Simulation summary

At the rVV10 level, alpha-stannous sulfide [No. 62] shows an atomic volume of 26 Å^3/atom. In the lab, SnS (Pnma) shows a volume of 24.54 Å³/atom (diffraction).